Formula  Symmetry  System  Functional  Remark  Result  expt.
hexagonal Mg$_6$Se$_2$STe$_3$  P$\bar{6}$2m, #189  -  DFT (PBE)  doubtful  static dielectric constant κ 19.8  -
rhombohedral TiHfCN(11$\bar{2}$0) slab  R3m, #160  thickness t = 7.8 Å  PET-OMat-S (machine-learned potential)  -  surface energy σ 2.91 J/m^2  -
tetragonal RuCoGaAl(110) slab  P4mm, #99  thickness t = 8.4 Å  DFT (PBE)  -  average nearest-neighbour interatomic distance 2.490 Å; film thickness measured between the outermost atomic centers 6.612 Å; minimum interatomic distance 2.406 Å  -
CuPt-type InGaAs$_2$  -  substitutional Sn on the In site, 1 out of 7  r2SCAN meta-GGA  -  lattice parameter a 4.176 Å; lattice parameter c 20.57 Å; avg. dopant–NN distance (4 neighbors) 2.630 Å; per-atom volume change ΔV/V$_0$ 1.061 %  -
monoclinic Ba$_2$LaNbO$_6$(010) slab  C2/m, #12  thickness t = 9.2 Å  PET-MAD-S 1.6+D3(BJ) (machine-learned potential)  -  surface energy σ 1.43 J/m^2  -
orthorhombic TiNbGe$_4$  F222, #22  neutral Ge monovacancy (14-fold site), pure-element reservoirs, 36-atom supercell  r2SCAN meta-GGA  -  E$_{form}$ 1.07 eV  -
Hf4NbC3N2  Imm2  (010) surface, 6.8 Å film  DFT (PBEsol)  -  electron work function 3.08 eV  -
rhombohedral GeSb$_2$SeTe$_3$  R3m, #160  -  DFT-LDA  doubtful: the gap is so narrow that the bands may be inverted  electron effective mass m* 0.12 m₀  -
rhombohedral GaAlSb$_2$  R3m, #160  neutral Ga monovacancy, pure-element reservoirs, 28-atom supercell  MACE-MPA-0 (machine-learned potential)  -  E$_{form}$ 1.59 eV  -
hexagonal TiNb$_4$AlC$_2$  P$\bar{6}$m2, #187  substitutional Pb on the Al site, 1 out of 4  DFT (PBEsol)  doubtful: the cells may differ in a second way, such as a distortion that only some of them made, so their differences needn't come from the stated change  density of states within about 0.4 eV of the Fermi energy 0.695 states/eV per atom  -
monoclinic Fe$_3$CoNi$_4$  Pm, #6  -  DFT (PBEsol)  -  calculated energy band gap 0.00 eV  -
cubic Al$_3$InSb$_4$  P$\bar{4}$3m, #215  -  SCAN  -  calculated widest band gap in the vicinity of the Fermi level 1.006 eV; calculated energy gap between occupied and unoccupied states 1.006 eV  -
orthorhombic ZnHgSSe  Pmm2, #25  substitutional In on the Hg site, 1 out of 8  r2SCAN meta-GGA  -  substitution energy E$_{sub}$ -0.31 eV  -
Mn$_2$AlB$_2$ MAB phase(100) slab  Cmmm, #65  thickness t = 10.1 Å  DFT (PBE)  -  electron work function 4.51 eV  -
bulk Janus 3R-MoSSe  -  two-dimensional structure, 3 ML  HSE06 hybrid DFT  -  calculated energy band gap 0.87 eV  MoSSe (P3m1): optical gap 1.68 eV (film, 1 layer, photoluminescence)
VReSi4  C2/m  (100) surface, 15.4 Å film  DFT (PBE)  -  density of states within about 0.2 eV of the Fermi energy 0.448 states/eV per atom  -